[the study of doping limits (r²SCAN, against HSE06's band edges)] SrCdOS (P63mc): n-type doping limit below the conduction-band bottom = -0.35 eV, p-type doping limit above the valence-band top = 0.78 eV
[r²SCAN] ZrCu2Zn (Fm-3m), (211) surface: surface energy = 1.85 J/m²
[r²SCAN+rVV10] BaYb3Si5 (Cmcm), (010) surface: work function = 2.67 eV
[r²SCAN] tetragonal CsPb2Cl5: formation energy = -1.65 eV per atom
[r²SCAN] LaFeCoSi2 (I-4m2): volume = 16.4 Å³ per atom
[PBE] CsTi3Bi5 (P6/mmm), (0001) surface: work function = 2.31 eV
[r²SCAN] Ca3Si4 (Imma): net magnetic moment = 0.00 μB per atom
[PBEsol] SiO2: α-quartz with 2 O and 2 H added, structure 67da8b: energy from the start = -0.02 eV
[r²SCAN+rVV10] geikielite (MgTiO3) (R-3), (10-14) surface: semilocal ionisation energy = 7.68 eV, semilocal electron affinity = 3.62 eV
[r²SCAN] Al2O3: the α-Al2O3(0001) surface with 2 F, 2 O and 2 H added, structure 9fb915: energy from the start = -5.89 eV
[PBE] Th2Au (I4/mcm), (211) surface: surface energy = 1.07 J/m²
[r²SCAN] lanthanum(III) tungstate (La2W3O12) (C2/c): net magnetic moment = 0.00 μB per atom
[r²SCAN+rVV10] Cs2Ba6Pd (P-3m1): calculated band gap = 0.00 eV
[r²SCAN+rVV10] ThCuPO (P4/nmm): density = 9.13 g/cm³, energy above competing phases = -54 meV/atom, cohesive energy = 6.43 eV/atom, states at Fermi level = 0.04 per eV per atom
[r²SCAN+rVV10] CsMgPt5Bi2 (Amm2): formation energy = -0.45 eV per atom
[HSE06] rock-salt CrN (Fm-3m): volume = 8.9 Å³ per atom [observed: volume 8.92 Å³/atom (diffraction)]